DFT results

| Crystal | Space group | System | Method | ρ(300 K) [μΩ·cm] | experimental value |
|---|---|---|---|---|---|
| epsilon-TaN | #189 | +1.5% shear strain between [11-20] and [1-100] | PBEsol | 11 | unstrained TaN (ε, P-62m): resistivity = 128 μΩ cm |
| tetragonal ordered Ta0.5Nb0.5C | #129 | 2 + 2 superlattice | PBEsol | 18 | - |
| rhombohedral TaSiC2 | #166 | - | PBEsol | 17 | - |
| trigonal TiNbB | #156 | on the lattice of TiNbC | PBEsol | 34 | - |
| CsCl-type RuAl | - | +2.4% biaxial strain in the (001) plane | PBEsol | 7 | unstrained RuAl (Pm-3m): resistivity = 14.3 μΩ cm (polycrystal, 300 K, van der Pauw) |
| B2 HfRu | Pm-3m | - | PBEsol | 5 | - |
| B2 MgAu | - | - | r2SCAN | 6 | - |
| fluorite-type PtGa2 | Fm-3m | - | PBEsol | 11 | resistivity = 19.05 μΩ cm (single crystal, 293 K, four-probe) |